Simulation summary

- EuGaGe in P6_3/mmc: SevenNet-0 (machine-learned potential) mean atomic volume 23.8 Å^3/atom [measured: volume = 23.68 Å³/atom (292 K, diffraction)]
- In4Co in Ibam, on the lattice of Mg4Co: HSE06 (remark: doubtful) net spin moment 0.28 Bohr magnetons per atom
- PbHfN2 in P4/nmm, with the lattice vectors of BaHfN2: r2SCAN hole eff. mass (directional harmonic avg.) 0.349 mₑ
- TiSnS2Se2 in P-3m1: B3PW91 (remark: doubtful) theoretical bandgap 1.10 eV
- HfTi3Al8 in Cm: r2SCAN mean atomic volume 16.2 Å^3/atom
- BaBPO5 in P3221: PBEsol mean atomic volume 12.8 Å^3/atom [measured: volume = 12.92 Å³/atom (diffraction)]
- MnNi2Al in P4/mmm: PBEsol ρ_calc 7.081 g/cm³, average nearest-neighbour interatomic distance 2.503 Å, lattice parameter a 3.760 Å, c-axis length 3.306 Å, Ni-site bond length averaged over the 12 nearest neighbours 2.555 Å
- TlGeBiI6 in P312, with the lattice vectors of CsGeBiI6: PBEsol hole eff. mass (directional harmonic avg.) 1.193 mₑ
- ZnAl4P4S in R3m: MVS average electron effective mass 0.35 mₑ
- In3GaS4 in Cm, -2% biaxial strain in the (100) plane: rSCAN theoretical bandgap 1.65 eV
- BaGdS2 in R-3m, (0001) in-plane biaxial strain of -1.2%: PET-OMat-S (machine-learned potential) strain energy 2.107 meV atom⁻¹, half-trace of the in-plane stress tensor (compression negative) -1.050 GPa
- Cu2CaGeTe4 in Aem2: MACE-MPA-0 (machine-learned potential) Voigt–Reuss–Hill shear modulus 13.95 GPa, Young's modulus (Voigt–Reuss–Hill average) 35.97 GPa, highest Γ-point phonon frequency of the simulation cell 209.4 cm⁻¹, energy difference ΔE with respect to the I-42m ordered configuration 17.25 meV atom⁻¹, Poisson's ratio (Hill) 0.290, longitudinal sound speed in the polycrystalline material 2.990 km s⁻¹